Crystal & Space group & measured & Functional & Remark & Formation energy [eV per atom] \\
\hline
Ba₃GeN & Pm3̄m & - & optB88-vdW & - & -0.5 \\
H₂As₂ZrO₆ & P3̄m1 & - & r2SCAN+D3(BJ) & - & -1.7 \\
Hf₃Mg₂ & R3̄m & - & r²SCAN & - & 0.2 \\
Pd2AgCu3 & P4/mmm & - & WC & - & 0.0 \\
Sc2SiTe & R-3m & - & WC & doubtful: it includes the strain energy of another functional's geometry & -1.0 \\
Zr₃NbZn₂ & P4/mmm & - & r²SCAN & - & -0.2 \\
ZrNiP & P6₃/mmc & - & HSE & - & -1.3 \\
CsRbNa2TiTe4 & P2 & - & r²SCAN & - & -1.1 \\
Al5Ga & Cmmm & - & HSE & doubtful: it includes the strain energy of another functional's geometry & 0.0 \\
Au₃Cu & I4/mmm & Au3Cu (phase not stated): formation enthalpy = -0.0417 eV/atom (298 K) & PET-MAD-S 1.6 (machine-learned potential) & - & 0.0 \\
Cs2NaLuCl6 double perovskite & Fm-3m & formation enthalpy = -2390 kJ/mol (ideal cryolite (elpasolite), cubic, single crystal, 298 K, solution calorimetry with thermochemical cycle) & GGA-PBEsol & - & -2.2 \\
NbSi & Pm3̄m & - & r2SCAN+rVV10 & doubtful: it includes the strain energy of another functional's geometry & -0.2 \\